Simulation summary

1. K2O2 in Cmce: PBEsol, at 300 K with vibrations V(300 K) from PBEsol including phonons 19.08 Å^3/atom [experimental value: volume 19.10 Å³/atom (diffraction)]
2. orthorhombic Rb2TaAgPo4 in Fddd: r²SCAN+rVV10 heat of formation -0.51 eV per atom
3. rhombohedral La2CI2 in R-3m: r²SCAN+rVV10 heat of formation -1.10 eV per atom
4. monoclinic Ba2PI2 in C2/m: r²SCAN+rVV10 E_hull (compound itself excluded from the hull) 44 meV atom⁻¹